Computed values

BrClLi2 (space group P3m1), under biaxial strain of +1% in the (0001) plane by GGA-PBEsol => static dielectric constant ε_0 4.9
GeN8Si5 (space group I-4), +1.6% equibiaxial strain in (001), other strain components zero by SCAN => calculated band gap 3.93 eV
VSn3S7Se (space group P3m1) by DFT-LDA (remark: doubtful: it includes the strain energy of another functional's geometry) => enthalpy of formation -0.55 eV/atom
AlInPSb (space group P3m1) by GGA-PBE (remark: without LO-TO splitting) => ω_max(Γ) 392 cm-1
BiGeSbTe4 (space group C2/m) by PET-OMat-S (machine-learned potential) => incompressibility 31 GPa
Al2Ni2PtRu (space group P4mm) by GGA-PBE => enthalpy of formation -0.42 eV/atom
MoS2Te2W, two-dimensional (2D) nanosheet by GGA-PBE => a-axis lattice constant 3.367 Å, cell parameter along the b axis 5.834 Å, avg. NN distance r_NN 2.526 Å, z_max − z_min of the atomic positions 3.389 Å
Al4CdO7 (space group C2/c), +2.4% strain along [100], no Poisson relaxation by PBE0@PBE => calculated minimum direct band gap 5.444 eV
Li2TaNbO6 (space group R3), at 1.5 GPa by MACE-MPA-0+D3(BJ) (machine-learned potential) => V/N 10.5 Å³/atom
Hf3TiN4 (space group C2/m) by GGA-PBE => average DOS within approximately ±0.2 eV of the Fermi level 0.380 states/eV per atom
Cd3S8Zn5 (space group P3m1) by PET-MAD-S 1.6 (machine-learned potential) => elastic stiffness c44 18.97 GPa
Hf2O8TiZr (space group Pmm2), under 1.5 GPa by MACE-MPA-0 (machine-learned potential) => V/N 11.1 Å³/atom
diniobium carbide (space group Pbcn), constrained to the Mo2C lattice by GGA-PBE => average DOS within approximately ±0.4 eV of the Fermi level 0.469 states/eV per atom
gallium telluride, two-dimensional (2D) nanosheet, in-plane ε_xx = ε_yy = -0.75% by GGA-PBE => avg. NN distance r_NN 2.583 Å, z_max − z_min of the atomic positions 5.052 Å, shortest Te–neighbor distance in the first coordination shell 2.694 Å, longest Te–neighbour distance in the first coordination sphere 2.694 Å
Sc3Y2N5 (space group I4/mmm), on the lattice of Sc3In2N5 by GGA-PBEsol => average DOS within approximately ±0.2 eV of the Fermi level 0.032 states/eV per atom
Li2Se4SnZn (space group I-4), under biaxial strain of +1% in the (001) plane by GGA-PBE => calculated minimum direct band gap 1.483 eV; vs measured: unstrained Li2Se4SnZn (Pc): band gap 2.0 eV (powder, diffuse reflectance)
IrKO4Y (space group I4mm) by GGA-PBEsol => average DOS within approximately ±0.2 eV of the Fermi level 0.662 states/eV per atom, DOS spin polarization near E_F -29.66 %, largest single-site spin moment (m_max) 0.246 μ_B
AgAl (space group R-3m) by rSCAN => average DOS within approximately ±0.2 eV of the Fermi level 0.296 states/eV per atom, mean carrier speed at the Fermi energy 10.58 10⁵ m/s
vanadium oxytrifluoride (space group P2_1/c) by PBE+D3(BJ) => a-axis lattice constant 4.850 Å, cell parameter along the b axis 12.51 Å, c-axis length 4.791 Å, ρ 2.957 g/cc, avg. NN distance r_NN 1.714 Å, cell angle beta (conventional cell) 106.7 deg; vs measured: a = 5.569, b = 5.007, c = 9.341 Å (single crystal, single-crystal X-ray diffraction, on the paper's own axes); VOF3 (phase not stated): density 2.459 g/cm³ (293 K, pycnometry)
CoRh (space group P3m1), under biaxial strain of +2.4% in the (0001) plane by rSCAN => calculated band gap 0.00 eV
AlN2Sc (space group R-3m) by GGA-PBEsol => m_h* (harmonic average over directions) 0.471 m_e
As2BiGa3 (space group I-4m2) by DFT-LDA => lowest zone-centre optic mode frequency (negative when imaginary) 38.99 cm-1
BaO6SnSrZr (space group F-43m), under biaxial strain of +2% in the (001) plane by GGA-PBE => strain energy 10.80 meV per atom, ⟨σ_∥⟩ (tension positive) 5.563 GPa
MoO9W2 (space group Cmmm) by GGA-PBEsol => longest Mo–neighbour distance in the first coordination sphere 1.901 Å
CsGa7 (space group R-3m) by r2SCAN+D3(BJ) => average DOS within approximately ±0.4 eV of the Fermi level 0.177 states/eV per atom
MoReS4, two-dimensional (2D) nanosheet by MS2 => E_vac − E_F 4.58 eV
Si6Ta2Ti (space group C222), -2% uniaxial strain parallel to [010] by r²SCAN => V/N 14.1 Å³/atom
CoNi2Si6 (space group Cmcm) by GFN1-xTB (tight binding) (remark: doubtful: it relaxed to a cell whose proportions differ from the given one's by over 8%) => E − E(I4/mmm ordering) -15.29 meV per atom
SrAl2HfO6 (space group R32), at 1.5 GPa by RPBE => V/N 10.6 Å³/atom
AlB3N4 (space group P-6m2) by PBE0 => calculated minimum direct band gap 4.385 eV
CuF4Na2 (space group P2_1/c) by PBE+U => largest single-site spin moment (m_max) 0.823 μ_B
L21 GeMnNi2 by r²SCAN => net spin moment 1.09 μB/atom